First-principles data

HfGe2O6 (C2/c)
functional: r2SCAN+rVV10
volume: 14 Å3/atom

Gd1 Li1 (P4/nmm, #129)
functional: r2SCAN
volume: 27 Å3/atom

O10 Sn4 Ti1 (P4₂/mnm, #136)
functional: r2SCAN
volume: 12 Å3/atom

Ge1 Ni1 O3 (R3̄, #148)
functional: r2SCAN+U
volume: 10 Å3/atom

Bi1 Pd2 Sb1 (P6̄m2, #187)
functional: r2SCAN+rVV10
volume: 21 Å3/atom

FeCo3Ga2 (P4/mmm)
functional: r2SCAN
volume: 12 Å3/atom

Sb4 Se3 Te3 (Cm, #8)
functional: HSE06+D3
volume: 28 Å3/atom

CuCrTeO6 (P312)
functional: r2SCAN+U
volume: 10 Å3/atom

Zn2Al3CrO8 (R-3m)
functional: HSE06
volume: 10 Å3/atom

Pu1 Tl7 (Fm3̄m, #225)
functional: r2SCAN
volume: 29 Å3/atom

Bi4 Hf1 (P4/mcc, #124)
functional: r2SCAN+rVV10
volume: 30 Å3/atom

Cu7 La8 O24 Y1 (Pm3̄m, #221)
functional: r2SCANh
volume: 12 Å3/atom

Eu4 O1 Sb2 (I4/mmm, #139)
functional: r2SCAN+rVV10
volume: 28 Å3/atom

Fe8 Ga7 O48 Pd1 Te8 (C2, #5)
functional: HSE06
volume: 11 Å3/atom

Ta3 Te2 (I4/mmm, #139)
functional: r2SCAN
volume: 23 Å3/atom

Al1 O1 Y3 (Pm3̄m, #221)
functional: r2SCAN+rVV10
volume: 21 Å3/atom

Cs1 Nb6 S8 (P3̄, #147)
functional: r2SCAN
volume: 19 Å3/atom

Bi1 Ti7 (Cmmm, #65), no spin
functional: r2SCAN+rVV10
volume: 18 Å3/atom

Ba2UO5 (C2/c)
functional: r2SCAN
volume: 18 Å3/atom

Ba3ZnSb2O9 (P63/mmc)
functional: r2SCAN
volume: 14 Å3/atom
measured: volume = 14.29 Å³/atom (diffraction)

AgVN2 (I-42d)
functional: r2SCAN
volume: 13 Å3/atom

Al10 Ce1 Fe2 (Cmcm, #63)
functional: r2SCAN
volume: 16 Å3/atom

Sb2 Sn1 Te4 (R3̄m, #166)
functional: rev-vdW-DF2
volume: 33 Å3/atom
measured: volume = 31.94 Å³/atom (diffraction)

rock-salt YAs (Fm-3m)
functional: r2SCAN+rVV10
volume: 24 Å3/atom
measured: volume = 24.21 Å³/atom (diffraction)

LaScSe3 (Pnma)
functional: HSE06+D3
volume: 23 Å3/atom

Al4 Fe1 Pu1 (Pmma, #51)
functional: r2SCAN
volume: 17 Å3/atom

Co1 Fe1 V2 Zr2 (Amm2, #38)
functional: r2SCAN
volume: 16 Å3/atom

O10 Sn3 Ti2 (P4̄2₁m, #113)
functional: r2SCAN+rVV10
volume: 11 Å3/atom

Ga2 Ge1 Te1 (I4̄2d, #122)
functional: r2SCAN
volume: 27 Å3/atom

As4 Ca1 Th3 (Pm3̄m, #221)
functional: r2SCAN
volume: 27 Å3/atom

Cu1 O16 Zr7 (P1, #1)
functional: PBE0
volume: 11 Å3/atom

scheelite-type SmAsO₄
functional: r2SCAN
volume: 12 Å3/atom